Calculated properties

DFT-PBE gives Mn3TeO6 (R3) a largest spin moment on one atom of 4.758 μB.
r2SCAN+D3(BJ) predicts that Ga5InTe6 (No. 8) has an energy of formation of -0.41 eV per atom.
DFT-PBEsol predicts that hexagonal close-packed Pt ((0001) biaxial strain, ε = +4.5%) has a lowest optical phonon at the zone centre (negative if imaginary) of 65.88 cm⁻¹.
PET-OMAD-S (machine-learned potential) predicts that Au5Rb (No. 191) (applied [1-100]–[11-20] shear of +3.6%) has an energy relative to the unstrained cell of 2.536 meV/atom and a shear stress of 1.058 GPa.
rev-vdW-DF2 predicts that NbReTe8W2 (No. 25) has a mean electron mass of 2.07 electron masses.
DFT-PBEsol predicts that AuCl2Na (No. 38) (external pressure of 1 GPa) (remark: doubtful) has a lattice constant a of 3.876 Å, a lattice constant c of 11.90 Å and a longest distance from Na to its first shell of neighbours of 3.060 Å.
DFT-PBEsol predicts that InLi2Pd (No. 216) has a density of states within about 0.2 eV of the Fermi level of 0.369 states/eV per atom and a mean Fermi velocity of 8.880 10⁵ m/s.
HSE06@PBE predicts that BaO9Sn3Sr2 (No. 123) (+2.4% uniaxial deformation along [110], cell otherwise fixed) has a calculated smallest direct gap of 3.165 eV.
DFT-PBEsol gives beta-O2Sb (+0.8% uniaxial deformation along [001]) a mean electron mass of 0.79 electron masses.
DFT-PBE predicts that Ge2Ni2Sr (No. 139) (+3% uniaxial deformation along [001]) has a volume of 18.5 Å³ per atom.
rSCAN gives BaO3Sn (No. 74) (-1.6% uniaxial deformation along [001]) a calculated smallest direct gap of 1.663 eV. In the lab, unstrained BaO3Sn (cubic perovskite, Pm-3m) shows a smallest direct gap of 3.57 eV (single crystal, 300 K, STEM-EELS).
r2SCAN+rVV10 predicts that NiPt3Te4 (No. 160) has a density of states within about 0.2 eV of the Fermi level of 0.463 states/eV per atom.